r2SCAN gives cubic Be2IrRe (space group #225) a mean atomic volume of 11 Å³/atom.

r2SCAN predicts that tetragonal AlZnBe4Cu3Ni5 (space group #99) has a mean atomic volume of 10 Å³/atom.

r2SCAN predicts that monoclinic PdFeSb2Te2 (space group #4) has a mean atomic volume of 23 Å³/atom.

r2SCAN gives Zn2Pt2SnO8 (space group Cmc21) a mean atomic volume of 12 Å³/atom.

r2SCAN+rVV10 predicts that orthorhombic GaBeAsTe (space group #33) has a mean atomic volume of 22 Å³/atom.

r2SCAN+rVV10 predicts that tetragonal SeS (space group #129) has a mean atomic volume of 25 Å³/atom.

r2SCAN+rVV10 gives Hg3In6P5S4 (space group I-4m2) a mean atomic volume of 26 Å³/atom.

r2SCAN predicts that monoclinic Mo2Ta2O11 (space group #12) has a mean atomic volume of 13 Å³/atom.

r2SCANh gives rhombohedral VLiO3 (space group #161) a mean atomic volume of 9 Å³/atom.

r2SCAN gives MgZnSc6Ti8N16 (space group P222) a mean atomic volume of 10 Å³/atom.

r2SCAN gives trigonal Sc3Cu2AgSe6 (space group #157) a mean atomic volume of 22 Å³/atom.

r2SCAN gives tetragonal WBa2O5 (space group #99) a mean atomic volume of 18 Å³/atom.

r2SCAN+rVV10 predicts that monoclinic VSbO4 (space group #11) has a mean atomic volume of 15 Å³/atom.

r2SCAN+rVV10 gives monoclinic Mo8C15O8N3Cl16 (space group #5) a mean atomic volume of 16 Å³/atom.

r2SCAN+rVV10 gives triclinic Al9PbP9Te2S36 (space group #1) a mean atomic volume of 25 Å³/atom.

PBEsol gives tetragonal Cu3Si (space group #139) a mean atomic volume of 12 Å³/atom.

PBE0 predicts that tetragonal ReErO5 (space group #82) has a mean atomic volume of 19 Å³/atom.

r2SCAN gives Ca7ZrIrZn (space group P4/nmm) a mean atomic volume of 35 Å³/atom.

r2SCAN+U gives monoclinic NbTi2O6 (space group #12) a mean atomic volume of 11 Å³/atom.

r2SCAN predicts that tetragonal Cu5Te4 (space group #99) has a mean atomic volume of 21 Å³/atom.

PBE0 predicts that monoclinic Nb2Mg3O8 (space group #13) has a mean atomic volume of 11 Å³/atom.

r2SCAN+U gives orthorhombic Ti2O3 (space group #71) a mean atomic volume of 11 Å³/atom. Experiment gives Ti2O3 (R-3c) a volume of 10.53 Å³/atom (diffraction).

r2SCAN predicts that tetragonal ordered PtHg0.2Zn0.8 (space group #123) has a mean atomic volume of 15 Å³/atom.

HSE06 gives ceria (CeO2) (space group Fm-3m) a mean atomic volume of 13 Å³/atom. When it is measured, the volume is 13.19 Å³/atom (295 K, diffraction).

r2SCANh gives monoclinic V5MnO12 (space group #6) a mean atomic volume of 10 Å³/atom.

r2SCAN gives NaCaN4 (space group I41/amd) a mean atomic volume of 13 Å³/atom.

r2SCAN+rVV10 predicts that rhombohedral Zn2CuYTe4 (space group #160) has a mean atomic volume of 28 Å³/atom.

r2SCAN gives hexagonal Ru3LaB2 (space group #191) a mean atomic volume of 14 Å³/atom. Experimentally, it has a volume of 13.63 Å³/atom (diffraction).

r2SCAN+U predicts that TiTa2O7 (space group C2/m) has a mean atomic volume of 13 Å³/atom.

BEEF-vdW predicts that orthorhombic AlPtSc (space group #63) has a mean atomic volume of 18 Å³/atom.

r2SCAN+rVV10 gives monoclinic ordered Hf0.5Zr0.5Cl4 (space group #3) a mean atomic volume of 27 Å³/atom.

r2SCAN+U predicts that Pt2TiO6 (space group Pnnm) has a mean atomic volume of 11 Å³/atom.